| formula | symmetry | system | method | V/N [Å³/atom] | experiment |
|---|---|---|---|---|---|
| ZnPdCuSn | I-4m2 | - | r2SCAN meta-GGA | 15.4 | - |
| Zn2SiO4 | Fd-3m | - | AM05 | 9.7 | Zn2SiO4 (R-3): volume 12.42 Å³/atom (diffraction) |
| chalcopyrite AgInSe2 | I-42d | - | r²SCANh | 28.0 | volume 27.27 Å³/atom (diffraction) |
| Hf2Ti4C3N | C2 | - | DFT (PBEsol) | 12.7 | - |
| CaAu2Si2 | I4/mmm | - | r2SCAN meta-GGA | 18.8 | volume 18.70 Å³/atom (diffraction) |
| Sc2AgGa3 | Pmm2 | at 8 GPa | vdW-DF3-opt1 | 16.3 | - |
| Nb3S2 | I4/mmm | - | rVV10 | 18.3 | - |
| Mg2Cd4S3Se3 | P3m1 | +2% biaxial strain in the (0001) plane | DFT-LDA | 25.9 | - |